Simulation summary

ZrTiMoO6 in P1 / PBEsol / largest spin moment on one atom: 1.410 μB
La₂MoO₆ in No. 142, Co substituting for Mo, substituted fraction x = 1/4 / PBEsol / substitution energy: 7.6 eV
ordered Hf₀.₅Zr₀.₅S₁.₇₅Se₀.₂₅ in No. 156, P substituting for S (site 1 of 7), substituted fraction x = 1/28 / rVV10 (remark: doubtful) / substitution energy: 2.6 eV
Ta₄Nb₂C₅ in No. 12 / PBEsol+DMFT / largest lasting moment of a d shell in the paramagnet: 0.081 μB / largest instantaneous moment of a d shell: 1.663 μB
CuTiGe in No. 139 / HSE06 (remark: doubtful: it includes the strain energy of another functional's geometry) / formation energy: -0.5 eV/atom
C49-TiSi₂(110) slab, slab thickness = 10.2 Å / r²SCAN / density of states within about 0.2 eV of the Fermi level: 0.400 states/eV per atom
Mg₆AlO₈ in No. 225 / HSE06 / density of states within about 0.4 eV of the Fermi level: 0.442 states/eV per atom
MgLaRhSi₂(100) slab in No. 119, slab thickness = 4.1 Å / r²SCAN / surface energy: 1.2 J/m2
MgCd₄Zn₂Te₇ in No. 44, Hg substituting for Zn (site 1 of 2), substituted fraction x = 1/4 / PBEsol / substitution energy: 0.5 eV
ScBiTe₃ in No. 160 / rVV10 / lowest optical phonon at the zone centre (negative if imaginary): 37.93 cm⁻¹
K₂ZnTe₂ in No. 15, neutral Te monovacancy, 30-atom supercell / DD-r2SCANH / calculated widest gap near the Fermi level: 2.755 eV / calculated gap between filled and empty levels: 2.755 eV; vs experiment: undoped K2ZnTe2 (Ibam): band gap = 3.0 eV (powder, optical)
ScGeTaO₆(100) slab in No. 102, slab thickness = 7.0 Å / PBEsol / electron affinity: 4.9 eV
BaCa₂Mg₂In₂ in No. 166 / MS-B86bl / density of states within about 0.2 eV of the Fermi level: 0.498 states/eV per atom
WIr₃Co₂(110) slab in No. 12, slab thickness = 5.1 Å / r²SCAN / surface energy: 2.9 J/m2
Zr₄RuOs₃Fe₄Sn₄ in No. 215 / PET-OMat-S (machine-learned potential) / shear modulus (Hill average): 92.41 GPa / Young's modulus (Hill average): 235.8 GPa / elastic constant C11: 292.3 GPa / elastic constant C12: 117.0 GPa / elastic constant C44: 95.72 GPa / highest zone-centre vibration of the computed cell: 255.3 cm⁻¹
KAsSeO₆(112̄0) slab in No. 149, slab thickness = 9.7 Å / HSE06 / calculated smallest direct gap: 4.243 eV
MoRu₄Al₃ in No. 139 / r²SCAN / density of states within about 0.4 eV of the Fermi level: 0.430 states/eV per atom
ScCu₄P₂(112̄0) slab in No. 166, slab thickness = 9.8 Å / r²SCAN / work function: 4.4 eV
ZnWSe₄ in No. 30 / PET-OMat-S (machine-learned potential) / volume: 22 Å³/atom
BaVNiAs₂ in No. 119 / PBEsol / volume: 20 Å³/atom
Cs₂MnI₆ in No. 225 / PBEsol / bulk modulus: 12 GPa
Nb₂V₂CN₃ in No. 156, neutral native N interstitial, 32-atom supercell, elemental reference states / HSE06 (remark: doubtful: it includes the strain energy of another functional's geometry) / formation energy: 3.8 eV
TiTe₃ in No. 11 / HSEsol / density of states within about 0.4 eV of the Fermi level: 0.257 states/eV per atom
CdZn₂Te₃ in No. 9 / M08-HX / calculated widest gap near the Fermi level: 4.604 eV / calculated gap between filled and empty levels: 4.604 eV
VMn2Co in Fm-3m, (110) surface, 4.0 Å film / LDA (remark: doubtful) / net magnetic moment: 1.3 μB/atom
Hf₅NbIn₂ in No. 12, Zn substituting for In, substituted fraction x = 1/8 / BEEF-vdW / density of states within about 0.4 eV of the Fermi level: 0.950 states/eV per atom
SnSiGe2 in Imm2, (010) surface, 13.6 Å film, hydrogen-capped / PBEsol / calculated band gap: 0.0 eV
ordered Pb₂SnSe₀.₅Te₂.₅ in No. 156 / vdW-DF-cx / calculated widest gap near the Fermi level: 0.544 eV / calculated gap between filled and empty levels: 0.544 eV
ZrTeS₄ in No. 12, two-dimensional structure, N = 3 layers / r2SCAN+D3(BJ) / cleavage energy: 0.3 J/m2
ZrNbTe₄ in No. 12, two-dimensional structure, layer number N = 1 / LDA / work function: 4.9 eV
Sc₅AsSe₄ in No. 71, neutral Sc monovacancy (site 2 of 3), 30-atom supercell / N12 / density of states within about 0.4 eV of the Fermi level: 0.531 states/eV per atom
Ti₄O₅ in No. 87, C substituting for O (5-fold site), with 20% carbon / TPSS / density of states within about 0.4 eV of the Fermi level: 0.339 states/eV per atom